At the PBE level, TiGeSi in F222, No. 22 (-3% [001] uniaxial strain) shows a density of states within about 0.2 eV of the Fermi level of 0.335 states/eV per atom and a uniaxial stress, positive in tension of -10.65 GPa. At the AM05 level, KScHf2O6 (potassium scandium hafnium oxide) in Amm2, No. 38 (under an applied pressure of 10 GPa) shows a hole mass (harmonic mean over directions) of 1.701 m_e. According to SevenNet-0 (machine-learned potential), SiC in P3m1, No. 156 has a volume of 11 Å³ per atom. Measurements on SiC (R3m) find a volume of 10.36 Å³/atom (diffraction). According to PBE, ZrHfN2 in Pmmn has a density of states within about 0.2 eV of the Fermi level of 0.274 states/eV per atom. According to r2SCAN, NbV2MoS6 in R3 (+1.5% biaxial strain in the (0001) plane) (remark: doubtful: it relaxed to a cell whose proportions differ from the given one's by over 8%) has a volume of 18 Å³ per atom. According to r2SCAN+D3(BJ), ordered W0.5Mo0.5S0.75Se1.25 in Cm, No. 8 (-1% (100) biaxial strain) has a hole mass (harmonic mean over directions) of 0.875 m_e, an energy relative to the unstrained cell of 3.335 meV/atom and a mean in-plane stress, positive in tension of -2.656 GPa. According to PBEsol, PdPtGeSi in Pm, No. 6 has a density of states within about 0.2 eV of the Fermi level of 0.277 states/eV per atom. At the PBEsol level, FeB4 in Pnnm (-1.6% biaxial strain in the (100) plane) shows a density of states within about 0.2 eV of the Fermi level of 0.334 states/eV per atom, an energy relative to the unstrained cell of 7.604 meV/atom and a mean in-plane stress, positive in tension of -10.68 GPa.